Simulation summary

With HISS, we obtain for AlRhU (P-62m) (+1.5% [0001] uniaxial strain) a magnetic moment of 0.74 μB per atom. In experiments on AlRhU (P-62m), the net moment is 0.35 μB/atom (at 2 K, by magnetometry, on a single crystal).
With DFT-PBEsol, we obtain for Ag2AlFeCl6I2 (P1) (spins ferromagnetic) a magnetic moment of 0.42 μB per atom.
Calculations on Pd$_3$Cr (I4/mmm) (under biaxial strain of -2.4% in the (001) plane, other dimensions fixed) with DFT-r2SCAN yield a magnetic moment of 0.84 μB per atom.
With DFT-r2SCAN, we obtain for AgFe$_8$ (I4/mmm) (under biaxial strain of -3.6% in the (001) plane, other dimensions fixed) a magnetic moment of 2.32 μB per atom.
Calculations on Ga$_3$PtCo$_2$ (P4/mmm) (constrained to the Ru$_2$PtGa$_3$ lattice) with WC yield a magnetic moment of 0.21 μB per atom.
Calculations on Sn$_3$ZnPt$_4$Ce$_2$ (P-4m2) (-0.75% isotropic strain within the (110) plane) with SOGGA11 yield a magnetic moment of 0.15 μB per atom.
With N12, we obtain for Heusler SnNi$_2$Lu (constrained to the UNi$_2$Sn lattice) a magnetic moment of 0.00 μB per atom.
With DFT-PBEsol, we obtain for Ni$_3$Mn$_2$Ge (P6$_3$/mmc) a magnetic moment of 1.38 μB per atom.